DFT results

Q: What does LDA give for InGa3P2Sb2 (R3m)?
A: The elastic stiffness constant C44 is 29.13 GPa, the VRH Poisson's ratio is 0.267, the H_V (empirical estimate) is 5.253 GPa, the polycrystalline longitudinal elastic wave velocity v_l is 4.570 km s⁻¹, the polycrystalline shear wave velocity is 2.578 km s⁻¹ and the θ_D from the mean sound velocity is 292.1 K.

Q: What does LDA give for Pt2NbMg (P4/mmm, tetragonal)?
A: The elastic stiffness constant C44 is 138.5 GPa, the VRH Poisson's ratio is 0.277, the polycrystalline longitudinal elastic wave velocity v_l is 4.948 km s⁻¹, the polycrystalline shear wave velocity is 2.746 km s⁻¹ and the θ_D from the mean sound velocity is 367.3 K.

Task: estimate the PBEsol result for CuBaAs2 (Cmcm, orthorhombic) (biaxial ε_∥ = -1.5%, (001) plane).
Answer: volume per atom 21.5 Å³ per atom

Q: What does SevenNet-0+D3(BJ) (machine-learned potential) give for SiO2 (C2, monoclinic) (biaxial ε_∥ = -0.8%, (010) plane) (remark: without LO-TO splitting)?
A: The ω_max(Γ) is 1170 1/cm.
When unstrained SiO2 (P42/mnm) is measured, the highest zone-centre phonon is 966.2 cm⁻¹ (Raman).